Simulation summary

compound & symmetry & system & theory & remark & result & measured \\
\hline
HfZrIr & Fmmm & - & r2SCAN+rVV10 & - & width of the spectral range with hyperbolic behavior 0.00 eV; metric chroma (C*) 2; L* 77; a* (CIE 1976 L*a*b*) 1; CIELAB b* -1; lowest principal plasma energy 3.14 eV & - \\
HoCu3Br6 & R3 & - & r2SCAN meta-GGA & - & maximum longitudinal piezoelectric stress coefficient 0.13 C m⁻²; max. clamped-film piezoelectric constant e31,f 0.21 C m⁻²; maximum energy harvesting figure of merit e$_{31}$,f²/ε 0.8 GPa; hydrostatic charge constant (d$_h$) 8.9 pC/N; minimum principal converse piezoelectric coefficient d with the field along the polar axis -1.5 pC/N & - \\
lanthanum chromium oxide La$_2$CrO$_6$ & C2/c, no. 15 & - & r2SCAN meta-GGA & - & isotopically pure average lattice thermal conductivity at 300 K (r2SCAN, BTE) 2.01 W/mK; four-phonon contribution to the total scattering rate of heat-carrying phonons at 300 K (BTE, r2SCAN) 24 % & - \\
Ba4CaO5 & I4 & - & r2SCAN+rVV10 & - & mean atomic volume 20 Å³ per atom & - \\
rubidium silver bismuth bromide Rb$_2$AgBiBr$_6$ & I4/m, no. 87 & - & r2SCAN+rVV10 & - & magnetization M 0.0 μB per atom & - \\
yttrium titanium silicide YTiSi$_3$ & P6$_3$/mmc, no. 194 & - & r2SCAN meta-GGA & - & formation energy per atom -0.6 eV/atom & - \\
Bi$_2$C$_2$O$_{10}$S & P-42$_1$m, no. 113 & - & r2SCAN meta-GGA & - & static dielectric constant ε$_0$ 12 & - \\
Hf$_4$O$_{24}$P$_6$Sr & R-3, no. 148 & - & r2SCAN meta-GGA & - & crystal density 4.48 g/cm^3; energy relative to competing phases -19 meV per atom; cohesive energy (E$_{coh}$) 6.37 eV/atom & - \\
LiMgHg & P63/mmc & - & r2SCAN meta-GGA & - & mean atomic volume 19 Å³ per atom & - \\
Sc-Mg compound Sc$_2$Mg & P6/mmm, no. 191 & - & r2SCAN meta-GGA & - & crystal density 2.71 g/cm^3; cohesive energy (E$_{coh}$) 3.14 eV/atom; density of states at the Fermi energy 1.184 per eV per atom & - \\
strontium titanium trioxide & R3m, no. 160 & - & GW (G0W0 from r2SCAN) & - & theoretical band gap E$_g$ 3.8 eV & SrTiO3 (perovskite): band gap = 3.2 eV (n-type anode, band-gap light photon energy) \\
CsBi2CuS4 & Cmc21 & - & r2SCAN+rVV10 & without LO-TO splitting & top zone-centre optical mode 306 cm⁻¹ & - \\
rock-salt sodium bromide & - & - & r2SCAN meta-GGA & - & electronic contribution to the dielectric constant from r2SCAN 2.72 & electronic permittivity = 2.6 \\
As$_2$Rb$_2$Si & Ibam, no. 72 & - & r2SCAN meta-GGA & - & electronic contribution to the dielectric constant 5.48 & - \\
c-sodium tetraselenophosphate & - & - & r2SCAN+rVV10 & - & crystal density 3.64 g/cm^3; energy relative to competing phases -24 meV per atom; cohesive energy (E$_{coh}$) 3.12 eV/atom & - \\
gold aluminum sulfide AuAlS$_2$ & R-3m, no. 166 & - & HSE06 hybrid DFT & - & theoretical lowest direct bandgap 3.02 eV & - \\
Be2Os(CN)6 & P1 & - & r2SCAN+rVV10 & without LO-TO splitting & top zone-centre optical mode 2239 cm⁻¹ & - \\
ruthenium boride Ru$_3$B & P-6m2, no. 187 & - & r2SCAN meta-GGA & - & formation energy per atom -0.1 eV/atom & - \\
antifluorite Li2Se & Fm-3m & temperature: 300, grain: 50 & r2SCAN+rVV10 & - & LTC in the direction of easiest heat flow at 300 K from the phonon Boltzmann equation at the r2SCAN level 12.31 W/mK; isotopically pure average lattice thermal conductivity at 300 K (r2SCAN, BTE) 13.43 W/mK; four-phonon contribution to the total scattering rate of heat-carrying phonons at 300 K (BTE, r2SCAN) 9 %; phonon MFP at 50% of cumulative κ$_L$ at 300 K from the Boltzmann transport equation with r2SCAN 38.7 nm; lattice thermal conductivity relative to bulk for a grain size of 50 nm at 300 K (dispersion-corrected r2SCAN) 53 % & - \\
BiLaO$_8$Sb$_2$ & C2, no. 5 & - & r2SCAN meta-GGA & - & formation energy per atom -2.0 eV/atom & - \\
Nb-Re compound Nb$_3$Re & Fm-3m, no. 225 & - & r2SCAN meta-GGA & - & magnetization M 0.0 μB per atom & - \\
barium tin iodide BaSn$_2$I$_6$ & R-3m, no. 166 & - & r2SCAN+rVV10 & or more & largest principal effective mass of holes 50 m₀ & - \\
FeIr3 & Cmmm & - & r2SCAN meta-GGA & - & formation energy per atom -0.1 eV/atom & - \\
rubidium sodium scandium iodide Rb$_2$NaScI$_6$ & Fm-3m, no. 225 & - & r2SCAN+rVV10 & - & mean atomic volume 41 Å³ per atom & - \\
AlGeSe & P-3m1 & - & r2SCAN meta-GGA & - & effective mass of electrons 0.36 m₀ & - \\
barium copper zinc phosphide BaCuZnP$_2$ & I-4m2, no. 119 & wavelength: 633, thickness: 10 & PBEsol, for the best-conducting or the mean polarisation & - & lowest plasmon resonance energy (max-conductivity or avg. polarization) 12.40 eV & - \\
CS$_3$Sr & R3c, no. 161 & - & r2SCAN+rVV10 & - & mean atomic volume 22 Å³ per atom & - \\
scandium rhodium phosphide ScRh$_6$P$_4$ & P-6m2, no. 187 & - & r2SCAN meta-GGA & - & magnetization M 0.0 μB per atom & - \\
Br$_2$FRb & Pmc2$_1$, no. 26 & - & r2SCAN meta-GGA & - & theoretical lowest direct bandgap 2.36 eV & - \\
CuAlI$_{2}$Cl$_{4}$ & I$\bar{4}$2m & - & r2SCAN+rVV10 & the magnetic order is undecided & maximum local magnetic moment 0.08 μB; magnetization 0.01 T; Fermi-level spin polarization magnitude 58 %; lowest energy among non-FM spin configurations, referenced to FM 1 meV per magnetic atom & - \\
Pd-Bi compound Pd$_2$Bi & I4/mmm, no. 139 & - & DFT (PBE) & - & mean atomic volume 20 Å³ per atom & - \\
sodium zinc gallium nitride NaZnGaN$_2$ & P3m1, no. 156 & - & r2SCAN meta-GGA & - & formation energy per atom -0.3 eV/atom & - \\